compound; symmetry; case; functional; remark; volume [Å³ per atom]; experimental value
YInSc2Al2N6; Cm; -; r²SCAN+SOC; -; 11.1; -
GaLaOTe2; Pca2_1; -; r2SCAN; -; 25.6; -
BiO8SbV2; P2; (100)-plane biaxial strain: +1.5%; PBEsol; -; 16.2; -
HfZrS4; C2/m; -4.5% uniaxial strain along [010]; r²SCAN+D3(BJ); -; 22.3; -
PtTeY2; R3m; -; HSE12; -; 27.3; -
TiAl5; C2/m; -; EAM (force field); -; 17.0; -
Al5B2P2Sb5; R3m; -; PET-MAD-S 1.6 (machine-learned potential); -; 23.8; -
B4PtTi3; Pmmm; -; r2SCAN; -; 10.3; -
AgHfZr; P4/nmm; -; PBEsol; -; 20.1; -
NbWS4; Amm2; -; HSE06+D3(BJ); doubtful; 17.2; -
PS3Tl3; R3m; -; PET-OMat-S (machine-learned potential); -; 28.1; -
Ti2PtPdIn2; P-6m2; -; BEEF-vdW; -; 17.9; -
In2MnSnS4; I-42m; -; MACE-MPA-0 (machine-learned potential); -; 25.9; -
AgAsCa; F-43m; -; PBEsol; -; 22.5; AgAsCa (P-62m): volume = 21.32 Å³/atom (diffraction)
ClHSSr; P6_3mc; -; PET-OMat-S (machine-learned potential); -; 28.8; -
Cu3As; P6322; -; r2SCAN; -; 14.9; Cu3As (P-3c1): volume = 13.48 Å³/atom (diffraction)
Al2Ga3N4Sb; R3m; -; PBEsol; -; 13.8; -
C3NbTiW; P3m1; -; BEEF-vdW; -; 13.5; -
Mg2CdZn2Se5; I-4m2; -; LDA; -; 24.5; -
LaYAg2; P4/mmm; -; PBEsol; -; 24.6; -
Cd3HgSTe3; P3m1; under uniaxial strain of -1% in the [11-20] direction; SOGGA11; -; 35.4; -
CoITe; Pmmn; 3 GPa; rVV10; -; 24.8; -
γ-CuI; F-43m; 0.5 GPa; PBEsol; -; 25.9; CuI (F-43m) at ambient pressure: volume = 27.74 Å³/atom (diffraction)
AgCuIn2S4; I-42m; -; r2SCAN; -; 22.8; -